| compound | symmetry | system | theory | volume [Å³/atom] | experimental value |
|---|---|---|---|---|---|
| rhombohedral graphite (carbon) | - | (0001) plane strained biaxially by -2.4% | r2SCAN+rVV10 | 8.2 | unstrained C (R-3m): volume = 8.74 Å³/atom (diffraction) |
| SrAlPdGe2 | I-4m2 | - | DFT (PBEsol) | 19.4 | - |